Calculated properties

Calculations on tetragonal Ca2LuTaO6 in P4/mmm with r2SCAN+D3(BJ) yield a volume of 13.6 Å³/atom.

Calculations on Fe2SeTe in P-6m2 with DFT-PBEsol (remark: doubtful) yield a volume of 16.1 Å³/atom.

With DFT-PBEsol, we obtain for Pd2GeSi in Pmn21 (-1% biaxial strain in the (100) plane) a volume of 15.2 Å³/atom.

In the lab, MgO (Fm-3m) at ambient pressure shows a volume of 9.34 Å³/atom (diffraction). Calculations on wurtzite magnesium oxide (at a pressure of 3 GPa) with DFT-PBEsol yield a volume of 10.8 Å³/atom.

With DFT (LDA), we obtain for monoclinic LiSbBr4 in P2/m (at a pressure of 1 GPa) a volume of 26.2 Å³/atom.

With PET-MAD-S 1.6 (machine-learned potential), we obtain for tetragonal ordered Si0.5Ge2.5N4 in I-4 (-0.75% biaxial strain parallel to (001)) a volume of 10.9 Å³/atom.

With DFT-PBEsol, we obtain for orthorhombic ordered Ba0.75Sr0.25Si2 in Cmmm (+0.8% biaxial strain parallel to (001)) a volume of 24.2 Å³/atom.

As measured, unstrained NiAs2 (Pnnm) has a volume of 16.29 Å³/atom (diffraction). With DFT-PBE, we obtain for rammelsbergite (NiAs2) in Pnnm (+0.8% biaxial strain in the (001) plane) a volume of 16.9 Å³/atom.

Calculations on tetragonal LuScTa2O8 in I-4 with DFT-PBE yield a volume of 11.6 Å³/atom.

Calculations on InGaAl2O6 in Cm with MACE-MPA-0 (machine-learned potential) yield a volume of 11.3 Å³/atom.

Calculations on rhombohedral Sc2CO in R3m with SevenNet-l3i5 (machine-learned potential) yield a volume of 14.8 Å³/atom.

With MACE-MPA-0+D3(BJ) (machine-learned potential), we obtain for monoclinic AgInSTe in Cc (P1 configuration, 67% heteroatomic pairs) a volume of 28.5 Å³/atom.

Calculations on KScTi2O6 in P4/mmm with DFT-PBE yield a volume of 11.6 Å³/atom.

With PBE+D3, we obtain for PbGeC2 in P-4m2 (-1% uniaxial strain along [110]) a volume of 15.0 Å³/atom.

With PET-OMat-S (machine-learned potential), we obtain for rhombohedral ordered AuBr0.5I0.5 in R3m a volume of 32.9 Å³/atom.

With DFT-PBEsol, we obtain for trigonal CoAuCu in P3m1 a volume of 13.3 Å³/atom.

Calculations on L12 scandium trialuminide with DFT-PBEsol yield a volume of 16.9 Å³/atom.

With TPSS, we obtain for FeCo2NiB2 in Fmm2 a volume of 8.6 Å³/atom.

Calculations on monoclinic PtNiGe2 in P21/m with vdW-DF-cx yield a volume of 15.1 Å³/atom.

Measurements on Zn2V2O7 (C2/m) find a volume of 12.71 Å³/atom (diffraction). Calculations on β-Zn2V2O7 in C2/m with PET-MAD-S 1.6 (machine-learned potential) (remark: doubtful: it relaxed to a cell whose proportions differ from the given one's by over 8%) yield a volume of 12.1 Å³/atom.

With DFT-PBEsol, we obtain for tetragonal AgCu in P4/mmm (-1.5% uniaxial deformation along [001]) a volume of 14.0 Å³/atom.

Calculations on MoReSe2Te2 in P3m1 with r2SCAN+D3(BJ) yield a volume of 22.9 Å³/atom.

With DFT-PBE, we obtain for tetragonal Co2HfV2 in I4/mmm a volume of 14.6 Å³/atom.

Calculations on trigonal ordered GaP0.5As0.5 in P3m1 with DFT-PBEsol yield a volume of 21.3 Å³/atom.